Computed values

crystal; symmetry; case; functional; volume [Å³/atom]; lab value
W₂MoCo₃; Pmm2, orthorhombic; +2.4% biaxial strain in the (010) plane; hybrid DFT (HSE06); 13.0; -
SnPb₅S₂Se₄; C2/m, monoclinic; -; PET-MAD-S 1.6 (machine-learned potential); 28.3; -
Hg2Mn2STe3; Pmmm; -; GAM; 28.4; -
NbV₂Ge₆; C222, orthorhombic; -0.75% biaxial strain in the (010) plane; DFT (r2SCAN); 14.9; -
TiIrCuAl₅; P3m1, trigonal; -; PET-OMAD-S (machine-learned potential); 15.2; -
AgGaTe₂ (silver gallium telluride); I4̄2d, tetragonal; at 1 GPa; DFT (r2SCAN); 30.0; AgGaTe2 (I-42d) at ambient pressure: volume 29.51 Å³/atom (diffraction)
TiMoCo₆; Fm3̄m, cubic; -; PET-OMat-S (machine-learned potential); 11.4; -
Ag₈Al; I4/mmm, tetragonal; -; PET-OMAD-S (machine-learned potential); 16.4; -
Ge3Si2C; Cm; at 3 GPa; DFT (r2SCAN); 17.1; -
InAl7As7P; Cm; -; hybrid DFT (HSE06); 23.1; -
Al₆C₃N₂; R3̄m, rhombohedral; -; MACE-MPA-0 (machine-learned potential); 11.5; volume 11.08 Å³/atom (diffraction)
Ba₈Cd₃Cu₃Zn₂; P1, triclinic; -; DFT-PBEsol; 34.1; -
CrMn₂Co; Fm3̄m, cubic; -; PET-OMat-S (machine-learned potential); 12.0; -
Fe₆O; P3̄1m, trigonal; -; vdW-DF-cx; 10.9; -
Ti2Zr2O; P4/mmm; -1.6% biaxial strain in the (110) plane; DFT-PBEsol; 15.9; -
Co₄CuAl₅; R3̄m, rhombohedral; +1% biaxial strain in the (0001) plane; DFT-PBEsol; 11.8; -